Calculated properties

At the r2SCAN+U level, Ag3FeSc3RhO9 (space group P3m1) shows an average volume per atom of 12.9 A^3/atom. At the r2SCAN+U level, Fe3CrO6 (space group R-3) shows an average volume per atom of 10.0 A^3/atom. At the r2SCAN+U level, KNiPt3O8 (space group R-3m) shows an average volume per atom of 16.1 A^3/atom. At the DFT-r2SCAN level, SrCaGa4H4 (space group P-3m1) shows an average volume per atom of 14.9 A^3/atom. At the r2SCAN+U level, Cs2CaMnF6 (space group P4/mmm) shows an average volume per atom of 17.4 A^3/atom. At the DFT-PBEsol level, Be3AlC2 (space group P63/mmc) shows an average volume per atom of 8.2 A^3/atom. According to r2SCAN+U, titanium oxysulfate (TiO(SO4)) (space group P4/nmm) (spin-restricted) has an average volume per atom of 11.6 A^3/atom. In experiments on TiO(SO4) (Pnma), the volume is 12.95 Å³/atom (298 K, diffraction). At the DFT-PBE level, LiCoNi3Si3 (space group R3) shows an average volume per atom of 11.0 A^3/atom. At the DFT-r2SCAN level, V11Al5 (space group Pm-3m) shows an average volume per atom of 14.3 A^3/atom. At the r2SCAN+rVV10 level, Rb2CdI4 (space group Fd-3m) shows an average volume per atom of 48.3 A^3/atom. At the r2SCAN+U level, MnScO3 (space group R3) shows an average volume per atom of 10.9 A^3/atom. At the DFT-PBEsol level, NaCaC2N (space group Cm) shows an average volume per atom of 13.4 A^3/atom.